DFT results

- MoSSe (space group P-6m2), Sc$_{Mo}$ (next to 6 S), 1 in 8: optB88-vdW (remark: doubtful: the moment doesn't fit the electron count, so bands are partly filled on this k-mesh) total magnetic moment per cell 0.777 Bohr magnetons, largest atomic spin magnetic moment 0.166 Bohr magnetons
- AgCu$_6$(001) surface (space group C2/m), 11.5 Å film: r2SCAN mean density of states in a window of roughly ±0.2 eV centred on E$_F$ 0.265 states/eV per atom
- BaTiS$_2$O (space group P4/mmm): HSE06 theoretical band gap E$_g$ 1.0 eV
- ZrN (zirconium nitride) (space group P6$_3$/mmc): PBEsol ΔH$_f$ -1.9 eV/atom [expt.: ZrN (Fm-3m): formation enthalpy -365.3 kJ/mol (298 K, NIST-JANAF thermochemical tables)]